SnCdK2S4 in I-42m, no. 121, at p = 4.5 GPa
functional: DFT-PBEsol
computed direct gap Eg,dir: 2.272 eV

ordered In0.2Ga0.8P in R3m, no. 160
functional: rev-vdW-DF2
computed direct gap Eg,dir: 1.028 eV

Cd3PbSe2S2 in C2, no. 5, [001]–[010] shear strain: +3%
functional: B3LYP
computed direct gap Eg,dir: 3.056 eV

Cs2PbCl4Br2 in I4/mmm, on the lattice of Cs2GeCl4Br2
functional: DFT-HSE06
computed direct gap Eg,dir: 2.056 eV

KHg2AlS4 in I222, at 0.5 GPa
functional: RS-DDH
computed direct gap Eg,dir: 3.272 eV

3R beta-CuCNS, [11-20] axis strained by +2%, remaining dimensions unchanged
functional: BLYP
computed direct gap Eg,dir: 2.779 eV
expt.: CuCNS (rhombohedral beta-CuCNS, R3m): smallest direct gap 3.84 eV (film, UV-vis absorption)

Au3Rb2KCs3F3 in Cm, no. 8
functional: DFT-HSE06
computed direct gap Eg,dir: 1.676 eV

Sn6SiO8 in F-43m, no. 216, [110]–[001] shear strain: +2.25%
functional: DFT-HSE06
computed direct gap Eg,dir: 2.709 eV

Al6P2AsSb3 in P3m1, no. 156, +1.5% (11-20) biaxial strain
functional: HISS
computed direct gap Eg,dir: 1.173 eV
ΔE vs. the undeformed cell: 5.311 meV atom⁻¹
direction-averaged in-plane stress σip (positive for tension): 2.249 GPa

Pb4ZnS2Te3 in R3m, no. 160
functional: r2SCAN+D3(BJ)
computed direct gap Eg,dir: 1.009 eV

AlZnPS in R3m, no. 160, +2% (10-10) biaxial strain
functional: DFT-r2SCAN
computed direct gap Eg,dir: 2.371 eV

BaAg2SnS2Se2 in C2
functional: LAK
computed direct gap Eg,dir: 1.364 eV

AlCsSbH in R3m, no. 160
functional: DFT-HSE06
computed direct gap Eg,dir: 2.370 eV

PbTiS3 in P4mm
functional: DD-RSH-CAM
computed direct gap Eg,dir: 1.577 eV

ZrSn2S5Se in P3m1
functional: HSE06+D3(BJ)
computed direct gap Eg,dir: 2.063 eV

Al4In2P3Sb3 in P3m1, no. 156
functional: TPSS
computed direct gap Eg,dir: 0.519 eV